crystal	space group	case	method	remark	result	measured
Mo6Cr7	R-3m, #166	-	MACE-MPA-0 (machine-learned potential)	-	elastic stiffness coefficient c44 63.23 GPa	-
InBNAs	R3m	-	PET-OMat-S (machine-learned potential)	-	elastic stiffness coefficient c44 26.08 GPa	-
In2GaAlP4	P-4m2	-	GFN1-xTB (tight binding)	-	elastic stiffness coefficient c44 38.69 GPa; Poisson's ratio (Hill) 0.315; Vickers hardness predicted by an empirical model 4.586 GPa; longitudinal acoustic velocity (polycrystalline average) 5.354 km/s; polycrystalline shear wave velocity 2.784 km/s; Debye temperature ΘD from the average sound velocity 322.2 K	-
InGaAlSb3	P3m1, #156	-	PET-MAD-S 1.6 (machine-learned potential)	-	elastic stiffness coefficient c44 20.55 GPa	-
Mg4GeSiO8	P3m1	-	rigid-ion Morse (force field)	-	elastic stiffness coefficient c44 59.35 GPa; Poisson's ratio (Hill) 0.304; longitudinal acoustic velocity (polycrystalline average) 7.094 km/s; polycrystalline shear wave velocity 3.762 km/s; Debye temperature ΘD from the average sound velocity 561.3 K	-
In2NP	P-4m2, #115	-	DFT-PBEsol	-	elastic stiffness coefficient c44 43.94 GPa	-
B2 TiRu	Pm-3m, #221	-	PW91	-	elastic stiffness coefficient c44 84.76 GPa; Poisson's ratio (Hill) 0.287; longitudinal acoustic velocity (polycrystalline average) 6.497 km/s; polycrystalline shear wave velocity 3.550 km/s; Debye temperature ΘD from the average sound velocity 481.9 K	-
ScAlGa2O6	R3, #146	-	MACE-MPA-0 (machine-learned potential)	-	elastic stiffness coefficient c44 77.87 GPa; Poisson's ratio (Hill) 0.306; longitudinal acoustic velocity (polycrystalline average) 7.781 km/s; polycrystalline shear wave velocity 4.112 km/s; Debye temperature ΘD from the average sound velocity 632.2 K	-
β-tin(IV) nitride	P63/m, #176	-	PET-OMat-S+D3(BJ) (machine-learned potential)	-	elastic stiffness coefficient c44 8.86 GPa; Poisson's ratio (Hill) 0.411; Vickers hardness predicted by an empirical model 3.227 GPa; longitudinal acoustic velocity (polycrystalline average) 4.919 km/s; polycrystalline shear wave velocity 1.916 km/s; Debye temperature ΘD from the average sound velocity 252.5 K	Sn3N4 (γ, spinel, Fd-3m): Vickers hardness 11 GPa
ScBiAl2O6	P-3m1, #164	-	MACE-MPA-0 (machine-learned potential)	-	elastic stiffness coefficient c44 120.8 GPa; Poisson's ratio (Hill) 0.313; longitudinal acoustic velocity (polycrystalline average) 6.738 km/s; polycrystalline shear wave velocity 3.515 km/s; Debye temperature ΘD from the average sound velocity 514.6 K	-
indium(III) phosphide	P63mc, #186	on the lattice of InAs	WC	doubtful	elastic stiffness coefficient c44 22.47 GPa; Poisson's ratio (Hill) 0.190; longitudinal acoustic velocity (polycrystalline average) 4.108 km/s; polycrystalline shear wave velocity 2.540 km/s; Debye temperature ΘD from the average sound velocity 272.1 K	unstrained InP (F-43m): Poisson's ratio 0.36, longitudinal speed of sound 5.16 km/s, transverse speed of sound 3.08 km/s, Debye temperature 420 K
SrCuN	P63/mmc, #194	-	MACE-MPA-0 (machine-learned potential)	-	elastic stiffness coefficient c44 43.03 GPa; Poisson's ratio (Hill) 0.284; longitudinal acoustic velocity (polycrystalline average) 4.734 km/s; polycrystalline shear wave velocity 2.600 km/s; Debye temperature ΘD from the average sound velocity 346.2 K	-
Mg2SnGeO6	R3, #146	-	SevenNet-0 (machine-learned potential)	-	elastic stiffness coefficient c44 60.03 GPa; Poisson's ratio (Hill) 0.293; longitudinal acoustic velocity (polycrystalline average) 6.913 km/s; polycrystalline shear wave velocity 3.741 km/s; Debye temperature ΘD from the average sound velocity 560.6 K	-
fluorite-type PtGa2	Fm-3m, #225	-	DFT (LDA)	-	elastic stiffness coefficient c44 28.07 GPa	-
CaMnPb	P4/nmm	-	PET-OMat-S (machine-learned potential)	not the ground state	elastic stiffness coefficient c44 24.98 GPa; Poisson's ratio (Hill) 0.254; longitudinal acoustic velocity (polycrystalline average) 3.376 km/s; polycrystalline shear wave velocity 1.938 km/s; Debye temperature ΘD from the average sound velocity 215.7 K	-
Ga4AlP5	I-4, #82	-	GFN1-xTB (tight binding)	-	elastic stiffness coefficient c44 47.21 GPa; Poisson's ratio (Hill) 0.272; Vickers hardness predicted by an empirical model 5.626 GPa; longitudinal acoustic velocity (polycrystalline average) 5.885 km/s; polycrystalline shear wave velocity 3.293 km/s; Debye temperature ΘD from the average sound velocity 387.9 K	-
zinc blende tantalum monocarbide	-	-	WC	-	elastic stiffness coefficient c44 87.21 GPa; Poisson's ratio (Hill) 0.344; longitudinal acoustic velocity (polycrystalline average) 5.455 km/s; polycrystalline shear wave velocity 2.659 km/s; Debye temperature ΘD from the average sound velocity 370.8 K	TaC (Fm-3m): Debye temperature 573 K (from elastic constants, per gram-atom basis, average or preferred value); TaC (face centered cubic, Fm-3m): Poisson's ratio 0.24
CdHgZn2S4	P3m1, #156	-	MACE-MPA-0 (machine-learned potential)	-	elastic stiffness coefficient c44 17.88 GPa; Poisson's ratio (Hill) 0.333; longitudinal acoustic velocity (polycrystalline average) 4.080 km/s; polycrystalline shear wave velocity 2.043 km/s; Debye temperature ΘD from the average sound velocity 238.9 K	-
PtNiTe2	P-3m1, #164	-	PET-OMat-S (machine-learned potential)	-	elastic stiffness coefficient c44 21.52 GPa	-
rhombohedral elemental bismuth	R-3m, #166	-	DFT (LDA)	-	elastic stiffness coefficient c44 11.12 GPa	C44 11.51 GPa (290 K, ultrasonic pulse echo overlap)
Mg4TiSiO8	F-43m	-	DFT-PBEsol	-	elastic stiffness coefficient c44 102.9 GPa; Poisson's ratio (Hill) 0.267; longitudinal acoustic velocity (polycrystalline average) 9.101 km/s; polycrystalline shear wave velocity 5.134 km/s; Debye temperature ΘD from the average sound velocity 789.8 K	-
GaAlP2	P-4m2	-	GFN1-xTB (tight binding)	-	elastic stiffness coefficient c44 46.06 GPa	-
CoSnN2	P3m1	-	PET-OMat-S (machine-learned potential)	-	elastic stiffness coefficient c44 13.28 GPa; Poisson's ratio (Hill) 0.375; longitudinal acoustic velocity (polycrystalline average) 4.869 km/s; polycrystalline shear wave velocity 2.174 km/s; Debye temperature ΘD from the average sound velocity 309.9 K	-
Sc3C2I	P-3m1, #164	-	DFT-PBEsol	-	elastic stiffness coefficient c44 54.67 GPa; Poisson's ratio (Hill) 0.221; longitudinal acoustic velocity (polycrystalline average) 6.401 km/s; polycrystalline shear wave velocity 3.832 km/s; Debye temperature ΘD from the average sound velocity 495.8 K	-
face-centered cubic iridium	-	-	DFT (LDA)	-	elastic stiffness coefficient c44 294.2 GPa; Poisson's ratio (Hill) 0.251; longitudinal acoustic velocity (polycrystalline average) 5.574 km/s; polycrystalline shear wave velocity 3.216 km/s; Debye temperature ΘD from the average sound velocity 443.6 K	C44 256 GPa (single crystal, 300 K), Poisson's ratio 0.26 (fcc, 298 K, annealed), longitudinal speed of sound 5380 m/s (fcc, 293 K), transverse speed of sound 3.145 km/s (298 K, quasi-isotropic), Debye temperature 420 K (calorimetric, limit T to 0 K)
omega-phase titanium	-	-	GFN1-xTB (tight binding)	-	elastic stiffness coefficient c44 20.69 GPa; Poisson's ratio (Hill) 0.370; longitudinal acoustic velocity (polycrystalline average) 6.723 km/s; polycrystalline shear wave velocity 3.055 km/s; Debye temperature ΘD from the average sound velocity 389.4 K	C44 70.5 GPa (300 K, measured polycrystal stiffness); Ti (P63/mmc): longitudinal speed of sound 6.004 km/s (polycrystal, 298 K, ultrasonic), transverse speed of sound 3.1 km/s (isotropic); Ti (phase not stated): Debye temperature 420 K (low temperature limit); Ti (α (hcp), P63/mmc): Poisson's ratio 0.33 (293 K)
CaZnO2	R3m, #160	-	SevenNet-l3i5 (machine-learned potential)	-	elastic stiffness coefficient c44 11.97 GPa; Poisson's ratio (Hill) 0.396	-
Cd2BeSeTe2	P3m1	-	PET-OMat-S+D3(BJ) (machine-learned potential)	-	elastic stiffness coefficient c44 10.57 GPa; Poisson's ratio (Hill) 0.353; longitudinal acoustic velocity (polycrystalline average) 3.499 km/s; polycrystalline shear wave velocity 1.669 km/s; Debye temperature ΘD from the average sound velocity 183.9 K	-
CuCo3PtNi3	P-4m2, #115	-	MACE-MPA-0 (machine-learned potential)	-	elastic stiffness coefficient c44 135.6 GPa; Poisson's ratio (Hill) 0.282; longitudinal acoustic velocity (polycrystalline average) 5.611 km/s; polycrystalline shear wave velocity 3.091 km/s; Debye temperature ΘD from the average sound velocity 451.1 K	-
K2Ag2SeTe	P4mm, #99	-	PET-MAD-S 1.6 (machine-learned potential)	-	elastic stiffness coefficient c44 11.85 GPa; Poisson's ratio (Hill) 0.291; longitudinal acoustic velocity (polycrystalline average) 3.093 km/s; polycrystalline shear wave velocity 1.679 km/s; Debye temperature ΘD from the average sound velocity 183.1 K	-
InAlBi2	R3m, #160	on the lattice of InAlSb2	PBE+D3	-	elastic stiffness coefficient c44 15.37 GPa; Poisson's ratio (Hill) 0.362; longitudinal acoustic velocity (polycrystalline average) 3.372 km/s; polycrystalline shear wave velocity 1.569 km/s; Debye temperature ΘD from the average sound velocity 164.5 K	-
Hg2Zn2S3Se	P3m1	-	PET-OMat-S (machine-learned potential)	-	elastic stiffness coefficient c44 20.14 GPa; Poisson's ratio (Hill) 0.324; longitudinal acoustic velocity (polycrystalline average) 3.706 km/s; polycrystalline shear wave velocity 1.893 km/s; Debye temperature ΘD from the average sound velocity 217.9 K	-